crystal; space group; system; measured; functional; remark; result
cesium lead fluoride; I4/mcm; -; -; r2SCAN+D3(BJ); doubtful: it includes the strain energy of another functional's geometry; ΔE (vs. Pm-3m phase) -4.61 meV atom⁻¹
cubic ScPb2TaO6; Fm-3m; -; -; SevenNet-l3i5 (machine-learned potential); -; cell volume per atom 13.8 Å3/atom
AlInGa2O6; P-3m1; +1% biaxial strain in the (0001) plane, other dimensions held; -; PBEsol; -; "strain energy 2.823 meV atom⁻¹; average in-plane normal stress (+ tensile, − compressive) 4.590 GPa"
B2 MnRh; -; -; MnRh (tetragonal CuAu (L1_0) type, P4/mmm): ordered moment 2.3 μB (for Mn, 77 K, neutron diffraction); r²SCAN; -; "electronic density of states near the Fermi level (within about 0.2 eV) 0.825 states/eV per atom; near-EF spin polarization 66.11 %; maximum local spin moment 3.666 μ_B"
Ge2SiN4; Cc; +1.2% shear strain between [100] and [010]; -; HSE06@PBE; -; calculated E_gap 3.77 eV
rhombohedral BaTiO3; R3m; +2% uniaxial strain along [0001]; "unstrained BaTiO3 (R3m): a = 5.655, c = 6.955 Å (diffraction); unstrained BaTiO3 (phase not stated): density 6.02 g/cm³ (with 0.45 wt% Fe2O3)"; PBE; -; "unit-cell edge length a 5.740 angstrom; lattice parameter c 7.239 angstrom; crystallographic density Dx 5.625 g cm⁻³; average nearest-neighbor distance 2.053 angstrom; minimum first-shell distance around Ba 2.814 angstrom; distance from Ba to its farthest first-shell neighbor 3.046 angstrom"
SnPbSSe; -; sheet; -; HSEsol; doubtful; ionization energy 3.90 eV
ScB2Sb3; P-6m2; -; -; PBE+D3(BJ); -; cell volume per atom 22.6 Å3/atom
Co3NiSn2; Amm2; -; -; PET-OMat-S (machine-learned potential); -; heat of formation 0.09 eV per atom
Mg4SeTe3; P-4m2; +1.5% biaxial strain in the (100) plane; -; PBE; -; "strain energy 2.498 meV atom⁻¹; average in-plane normal stress (+ tensile, − compressive) 0.874 GPa"
ScPb2AsO6; Fm-3m; -; -; LDA; -; mh* (harmonic average over directions) 0.513 m₀
TaGe2; I4/mmm; +2% uniaxial strain along [100]; -; rev-vdW-DF2; -; lowest ω_opt(Γ) (< 0 if imaginary) 146.1 cm-1